DFT results

With MACE-MPA-0 (machine-learned potential), we obtain for BaSrReSnO6 in P3m1 a volume of 20.1 A^3/atom.

Calculations on orthorhombic sodium metagermanate in Cmc2<sub>1</sub>, orthorhombic (under biaxial strain of +1.5% in the (001) plane) with PBE yield a volume of 14.8 A^3/atom. Experimentally, unstrained Na2GeO3 (Cmc21) has a volume of 13.78 Å³/atom (diffraction).